DFT results

## AlB2-type tantalum diboride in No. 191, 8 GPa
PBEsol results
remark: doubtful
room-temperature resistivity: 8.2 micro-ohm cm
expt.: TaB2 (P6/mmm) at ambient pressure: resistivity 14 μΩ cm

## Os in P63/mmc
PBEsol results
room-temperature resistivity: 6.9 micro-ohm cm
expt.: resistivity 9.5 μΩ cm (hcp, 273 K)

## D022 TaAl3 in I4/mmm
PBEsol results
remark: doubtful
room-temperature resistivity: 23.7 micro-ohm cm
expt.: resistivity 141.9 μΩ cm

## purple plague (AuAl2) in No. 225, 10 GPa
r²SCAN results
room-temperature resistivity: 5.2 micro-ohm cm
expt.: AuAl2 (face-centred cubic, Fm-3m) at ambient pressure: resistivity 7.9 μΩ cm

## NbZr2TaN4 in No. 187
PBEsol results
room-temperature resistivity: 24.6 micro-ohm cm

## delta′-NbN in P63/mmc
PBEsol results
room-temperature resistivity: 14.7 micro-ohm cm
expt.: NbN (phase not stated): resistivity 60 μΩ cm (300 K, nitrided powder)

## rock-salt TaC in Fm-3m, +1.6% biaxial strain in the (001) plane
r²SCAN results
room-temperature resistivity: 25.1 micro-ohm cm
expt.: unstrained TaC (NaCl type, Fm-3m): resistivity 30 μΩ cm

## Ta2Co in I4/mcm
PBEsol results
room-temperature resistivity: 39.5 micro-ohm cm

## LaCo2B2 in I4/mmm
PBEsol results
room-temperature resistivity: 20.9 micro-ohm cm
expt.: resistivity 70 μΩ cm (polycrystal, 300 K, DC four-probe)

## fcc gold, 4 GPa
r²SCAN results
room-temperature resistivity: 2.4 micro-ohm cm
expt.: Au (fcc, Fm-3m) at ambient pressure: resistivity 2.4 μΩ cm (293 K)

## AlB2-type LuB2 in P6/mmm
PBEsol results
room-temperature resistivity: 9.5 micro-ohm cm

## CuRu3 in No. 187
r²SCAN results
room-temperature resistivity: 10.3 micro-ohm cm